We ran r2SCAN on Ni5GaSe8 in I-4m2 and found that its density of states N(E) averaged over approximately E_F ± 0.4 eV is 0.609 states/eV per atom. When a neutral vacant Y site (next to 4 Cu, 3 Ga and 1 Zn) in Y4Cu2ZnGa in R-3m (supercell of 32 atoms) is calculated with r2SCAN, the density of states N(E) averaged over approximately E_F ± 0.4 eV is 0.692 states/eV per atom. We ran PET-OMat-S+D3(BJ) (machine-learned potential) on InGaAl3Sb5 in Cm (remark: without LO-TO splitting) and found that its ω_max(Γ) is 320 cm⁻¹. When TaSn2S3TeSe2 in Cm is calculated with HSE06+D3(BJ) (remark: doubtful: it includes the strain energy of another functional's geometry), the heat of formation is -0.56 eV/atom. When Mn on the Ta site in TiTaRuCo in Pmmm (1-in-8 replacement) is calculated with r2SCAN, the density of states N(E) averaged over approximately E_F ± 0.4 eV is 0.481 states/eV per atom, the spin polarisation in the vicinity of the Fermi level is 48.88 %, the total magnetic moment per cell is 16.42 μB and the highest spin magnetic moment among all atomic sites is 3.868 μB. When MoCr7 in R-3m is calculated with LDA, the density of states N(E) averaged over approximately E_F ± 0.4 eV is 0.854 states/eV per atom. When Hf on the Pd site in L12 Pd3Sn (1-in-24 replacement) is calculated with HSE06 (remark: doubtful: it includes the strain energy of another functional's geometry), the energy of substitution is -0.32 eV. We ran r2SCAN on Cl substituting for S in pyrite-type RuS2 in Pa-3 (1 in 16) and found that its lattice parameter a is 5.652 Å, its ⟨d⟩ from the doped site to its 4 NNs is 2.459 Å and its lattice volume change on a per-atom basis is 1.136 %. We ran HSE06 on the (110) surface plane of ScTi4Ir5 in P4/mmm (t_film = 4.2 Å) and found that its density of states N(E) averaged over approximately E_F ± 0.2 eV is 0.561 states/eV per atom. We ran HSE06 on Ge on the Al site in Zr2VAl3 in R-3m (1-in-12 replacement) and found that its energy of substitution is -0.35 eV. When Co substituting for Mn (site 1 of 2) in BiInMn2O6 in R3 (1 in 8) is calculated with TM, the computed HOMO-LUMO gap is 0.000 eV. When the (010) surface plane of Co4PdNi in Amm2 (t_film = 3.8 Å) is calculated with r2SCAN, the density of states N(E) averaged over approximately E_F ± 0.2 eV is 0.690 states/eV per atom, the spin polarisation in the vicinity of the Fermi level is -62.38 % and the highest spin magnetic moment among all atomic sites is 2.194 μB. We ran PBEsol on P on the Se site (site 4 of 4) in PbSnSe2 in P2/m (1-in-16 replacement) and found that its computed HOMO-LUMO gap is 0.000 eV. We ran PBEsol+DMFT on wolframite-type NiMoO4 (remark: not the ground state) and found that its largest paramagnetic-state d-shell local moment at long times is 1.813 μB and its largest instantaneous d-electron local moment is 1.871 μB. When Zr on the Ta site in Ba3Ta2O8 in R-3m (1-in-4 replacement) is calculated with r²SCAN+D3(BJ), the energy of substitution is 2.74 eV. We ran r2SCAN on Ba on the Y site in YGaAl6N8 in P-42m (1-in-4 replacement) and found that its energy of substitution is 5.94 eV. We ran HSE06 on Mn3FeCoPd2Ni in C2/m (remark: doubtful: it includes the strain energy of another functional's geometry) and found that its heat of formation is -0.39 eV/atom. We ran BEEF-vdW on a neutral vacant Cu site (7-fold site) in ScCu9Al2 in C2/m (supercell of 36 atoms) (remark: doubtful: a label or description may not fit the structure that was computed) and found that its density of states N(E) averaged over approximately E_F ± 0.4 eV is 0.441 states/eV per atom. We ran HSE06 on La4PdPSeS in P2/m and found that its bulk modulus is 73 GPa. When the (110) surface plane of Ta5Mo4 in I4/mmm (t_film = 20.4 Å) is calculated with PBEsol, the work function is 4.75 eV. We ran r2SCAN on TiTa5Al2C4 in P3m1 and found that its lattice parameter a is 3.097 Å and its lattice constant c is 19.00 Å. When Pd substituting for Cu (12-fold site) in Cu7Al6 in R-3m (1 in 28) is calculated with HSE06 (remark: doubtful), the density of states N(E) averaged over approximately E_F ± 0.4 eV is 0.251 states/eV per atom. We ran r²SCAN+SOC on Y on the Lu site in Ba2LuWO6 in Fm-3m (1-in-4 replacement) (remark: doubtful: it includes the strain energy of another functional's geometry) and found that its energy of substitution is 0.09 eV. We ran optB88-vdW on the (11-20) surface plane of SrPtZn in P-6m2 (t_film = 6.5 Å) and found that its computed energy band gap is 0.00 eV. When CrB4 in Pnnm is calculated with MACE-MPA-0 (machine-learned potential), the V/N is 7.5 Å^3/atom. Measurements on CrB4 (Immm) find a volume of 7.45 Å³/atom (diffraction). We ran HSE12 on In3GaAs2Sb2 in Pmm2 and found that its computed largest eigenvalue gap in the neighborhood of the Fermi level is 0.374 eV and its computed HOMO-LUMO gap is 0.374 eV. When Ga2AsSb in C2/m is calculated with PBEsol, the density of states N(E) averaged over approximately E_F ± 0.4 eV is 0.445 states/eV per atom. When the (110) surface plane of Pt5Ni4 in I4/mmm (t_film = 17.0 Å) is calculated with PBEsol, the surface energy γ is 2.22 J/m^2. We ran r2SCAN on Bi on the Te site (site 1 of 7) in Cd8SeTe7 in P3m1 (1-in-21 replacement) (remark: doubtful: the moment doesn't fit the electron count, so bands are partly filled on this k-mesh) and found that its computed largest eigenvalue gap in the neighborhood of the Fermi level is 0.474 eV and its computed HOMO-LUMO gap is 0.000 eV. When neutral antisite Hf on the Pd sublattice (site 4 of 4) in Hf2Pd9Sn in P4/mmm (supercell of 24 atoms) is calculated with PBEsol, the density of states N(E) averaged over approximately E_F ± 0.4 eV is 0.357 states/eV per atom. We ran HSE06 on the (100) surface of SrMgIn3 in I-4m2 (7.0 Å film) and found that its work function is 3.71 eV. We ran PBEsol on a neutral vacant Ta site (site 1 of 2) in HfTa2VC3 in R3m (supercell of 28 atoms) and found that its density of states N(E) averaged over approximately E_F ± 0.4 eV is 0.519 states/eV per atom.